With rVV10, we obtain for Ni3Ti-type HfPd$_3$ an E$_{form}$ of -0.84 eV/atom. Experiment gives HfPd3 (P63/mmc) a formation enthalpy of -354 kJ/mol. Calculations on beta-sodium tetrahydroborate (P4$_2$/nmc) with AM05 yield an E$_{form}$ of -0.28 eV/atom. Experiment gives NaBH4 (Fm-3m) a formation enthalpy of -189 kJ/mol, or -0.326 eV/atom (298.15 K, quoted from the HSC 5.1 thermochemical database). Calculations on rock-salt rubidium chloride with DFT (PBEsol) yield an E$_{form}$ of -1.99 eV/atom. In the lab, it shows a formation enthalpy of -2.25 eV/atom (298 K). With r2SCAN+D4, we obtain for Ni2VGa (Fm-3m) an E$_{form}$ of -0.32 eV/atom. Calculations on orthorhombic TiOBr (titanium(III) oxybromide) (Pmmn) with vdW-DF3-opt2 yield an E$_{form}$ of -2.27 eV/atom. With SCAN, we obtain for Cs2HgSe2 (Pbam) an E$_{form}$ of -1.04 eV/atom. With r2SCANh, we obtain for CaO (calcia) an E$_{form}$ of -3.22 eV/atom. Experiment gives CaO (Fm-3m) a formation enthalpy of -635.09 kJ/mol, or -3.2911 eV/atom (lime, 298 K, calorimetry). With DFT (PBE), we obtain for orthorhombic Ag1 Rb2 S4 V1 (Fddd) an E$_{form}$ of -0.98 eV/atom. With DFT-LDA, we obtain for monoclinic Mo1 O7 Te1 Zn2 (P2$_1$) an E$_{form}$ of -1.79 eV/atom. Calculations on Ni2HfGa (Fm-3m) with BLYP yield an E$_{form}$ of -0.48 eV/atom. Calculations on NaCl-type strontium monotelluride with OFR2 yield an E$_{form}$ of -1.87 eV/atom. With r2SCAN meta-GGA, we obtain for cubic RhSb$_3$ (rhodium triantimonide) (Im$\bar{3}$) an E$_{form}$ of -0.44 eV/atom. Experimentally, it has a formation enthalpy of -140 kJ/mol (give or take 0.022, by direct synthesis calorimetry). Calculations on monoclinic K1 S4 Si1 Yb1 (P2$_1$) with optB88-vdW yield an E$_{form}$ of -1.36 eV/atom. Calculations on rock-salt vanadium mononitride (Fm$\bar{3}$m) with revPBE+D3 yield an E$_{form}$ of -1.05 eV/atom. In the lab, it shows a formation enthalpy of -218 kJ/mol, or -1.13 eV/atom (face centred cubic). With revTPSS, we obtain for orthorhombic Pr1 Pt1 (Pnma) an E$_{form}$ of -0.99 eV/atom. Experiment gives Pr1 Pt1 (Cmcm) a formation enthalpy of -206.9 kJ/mol (298 K, high temperature calorimetry). Calculations on tetragonal La5 Si3 (I4/mcm) with HSE06 hybrid DFT yield an E$_{form}$ of -0.69 eV/atom.